Within PBE, rock-salt vanadium monohydride in Fm-3m, #225 is found to have a volume of 8 Å³/atom.
Within PBE+D3(BJ), NbSTe in P-6m2, #187 is found to have a volume of 21 Å³/atom.
BaEuHfO6Ti in F-43m, #216 (biaxially strained by -1% in the (001) plane) was studied in PBE, where its volume equals 13 Å³/atom.
Pb4S3Se in R-3m, #166 (biaxially strained by -2% in the (0001) plane) was studied in PBEsol, where its volume equals 26 Å³/atom.
Within r2SCAN+rVV10, MgO2Zn in Pmn21, #31 (-1.6% uniaxial strain parallel to [001]) is found to have a volume of 12 Å³/atom.
Within PET-OMAD-S (machine-learned potential), Ge11Si in Cm, #8 (biaxially strained by -1% in the (010) plane) is found to have a volume of 22 Å³/atom.
Heusler InMgNi2 was studied in optB88-vdW, where its volume equals 15 Å³/atom.
Within PBE, Cd3MnS4 in Amm2, #38 is found to have a volume of 25 Å³/atom.
Within MACE-MPA-0 (machine-learned potential), N2OTi2Zr in I4mm, #107 is found to have a volume of 11 Å³/atom.
dhcp aluminum (biaxially strained by +1% in the (0001) plane) was studied in PBEsol, where its volume equals 16 Å³/atom. As measured, unstrained Al (Fm-3m) has a volume of 16.41 Å³/atom (diffraction).
Within CHGNet 0.3.0 (machine-learned potential), half-Heusler NiMnSb in F-43m is found to have a volume of 17 Å³/atom. When it is measured, the volume is 17.35 Å³/atom (diffraction).
Within PBEsol, C2MoSi in P3m1, #156 is found to have a volume of 11 Å³/atom.
Co4Hf4Si7 in I4/mmm (+2% uniaxial strain along [001]) was studied in MACE-MPA-0 (machine-learned potential), where its volume equals 14 Å³/atom.
Within GFN1-xTB (tight binding), As2B4GaN3 in Cm, #8 (remark: doubtful: it relaxed to a cell whose proportions differ from the given one's by over 8%) is found to have a volume of 13 Å³/atom.
Within PET-OMat-S (machine-learned potential), Al3Cu2Ga in Pmmm, #47 is found to have a volume of 16 Å³/atom.
Within PBEsol, Cd7Sn in P4/mmm, #123 is found to have a volume of 22 Å³/atom.